DFT results

| compound | space group | case | measured | method | mean atomic volume [Å³ per atom] |
|---|---|---|---|---|---|
| CuAl2 | Cmcm | - | CuAl2 (I4/mcm): volume = 14.96 Å³/atom (diffraction) | r²SCAN+SOC | 14.3 |
| LiNbO₆Sc₂ | No. 146 | (0001) plane strained biaxially by +1.5% | - | PBEsol0+SOC | 11.5 |